| Formula | Space group | System | Functional | Remark | Result | measured |
|---|---|---|---|---|---|---|
| MoW2 | I4/mmm | - | GGA-PBEsol | - | atomic volume 15.6 Å^3/atom | - |
| FeAg | P4/mmm | - | GGA-PBE | - | atomic volume 15.2 Å^3/atom | - |
| zinc-blende ZnTe | - | under an applied pressure of 1.5 GPa | GGA-PBEsol | - | computed minimum direct band gap 1.368 eV | ZnTe (F-43m) at ambient pressure: band gap 2.26 eV (bulk) |
| ZrWSi₂ | P6̄m2 | - | GGA-PBEsol | without LO-TO splitting | ω_max(Γ) 458 cm-1 | - |
| titanium monoaluminide | P3̄m1 | - | SCAN | - | N(E) within ~0.2 eV of E_F 0.707 states/eV per atom; average electron speed at the Fermi level 3.961 10⁵ m/s | - |
| chalcopyrite silver aluminum ditelluride | - | - | PBE+D3 | - | harmonic average of the effective mass of holes over crystal directions 0.275 m_e | - |
| lanthanum scandium oxide | P6̄m2 | - | LDA | - | ΔH_f -3.56 eV per atom | - |
| zinc-blende BP | F-43m | -3% biaxial strain in the (001) plane | r²SCAN | - | elastic strain energy 28.57 meV per atom; mean biaxial stress (tension positive) -13.63 GPa | - |
| antifluorite disodium telluride | - | - | PBE+D3(BJ) | - | harmonic average of the effective mass of holes over crystal directions 0.634 m_e | - |
| δ-hafnium(III) nitride | - | - | GGA-PBE | - | N(E) within ~0.4 eV of E_F 0.315 states/eV per atom | - |
| Cu₃Al | Pm3̄n | - | GGA-PBEsol | - | computed band gap 0.00 eV | - |
| zinc-blende ZnS | - | under an applied pressure of 10 GPa | rSCAN | - | atomic volume 17.6 Å^3/atom | ZnS (F-43m) at ambient pressure: volume 19.84 Å³/atom (diffraction) |
| Mg2Pb | Fm-3m | - | TPSS | - | atomic volume 27.1 Å^3/atom | volume 26.38 Å³/atom (293 K, diffraction) |
| TaNbRu2Sb2 | P-4m2 | - | PET-OMAD-S (machine-learned potential) | - | incompressibility 178 GPa | - |
| B11 TiAu | P4/nmm | - | r²SCAN | - | N(E) within ~0.2 eV of E_F 0.503 states/eV per atom; average electron speed at the Fermi level 4.447 10⁵ m/s; direction-averaged Drude plasma frequency 4.080 eV; Drude ħω_p (ab-plane component) 4.519 eV; ω_p ∥ c 3.019 eV; direction-averaged resistivity scaling figure of merit (ρ_0λ) 14.01 10⁻¹⁶ Ω m² | - |
| AlNi | R3̄m | - | GGA-PBEsol | - | θ_D from the mean sound velocity 488.9 K | - |